Calculations on La3Cu3Bi4 [I-43d] with derived from AMSET without the carriers' screening of phonons (r2SCAN's bands fitted to HSE06's, with spin-orbit coupling), and from the phonons' Boltzmann equation (r2SCAN) yield a ZT_max (n-type, T = 600 K, κ_ph scaled from 300 K) of 0.92. Calculations on ThRh2Cu [P4/mmm] with DFT-r2SCAN yield an E_f of -0.7 eV/atom. With DFT-HSE06, we obtain for Ca4ZnO5 [I4] a calculated band-gap energy of 4.9 eV. With r2SCAN+rVV10, we obtain for tetragonal pentamolybdenum trisilicide an incompressibility of 261 GPa. Measurements on Mo5Si3 (I4/mcm) find a bulk modulus of 242 GPa (single crystal, average of single-crystal elastic constants).